Compound; Symmetry; Case; Method; Result; experiment
TiMoN₂; P6̄m2; -; DFT (PBEsol); "elastic stiffness constant C13 193.7 GPa; elastic stiffness constant C33 593.6 GPa; elastic stiffness constant C44 151.7 GPa; unscreened plasma energy averaged over polarisation directions 3.855 eV; ħω_p,ab 4.144 eV; c-axis unscreened plasma energy 3.201 eV"; -
wurtzite BeO; P63mc; at 12 GPa; DFT (PBEsol); "elastic stiffness constant C13 122.0 GPa; elastic stiffness constant C33 541.7 GPa; elastic stiffness constant C44 143.6 GPa; νH 0.242; longitudinal sound velocity vl (polycrystalline) 12.28 km s⁻¹; transverse elastic wave velocity in the polycrystal 7.167 km s⁻¹"; "BeO (P63mc) at ambient pressure: C33 490 GPa (from X-ray data), Poisson's ratio 0.26 (ceramic, 99.5% BeO), longitudinal speed of sound 12.4 km/s, transverse speed of sound 7059 m/s (ceramic, 99.5% pure, density 2.86 g/cm3, goniometric acoustic velocity); BeO (bromellite, P63mc) at ambient pressure: C44 147.7 GPa (single crystal); BeO (wurtzite, P63mc) at ambient pressure: C13 88.5 GPa (298 K, ultrasonic)"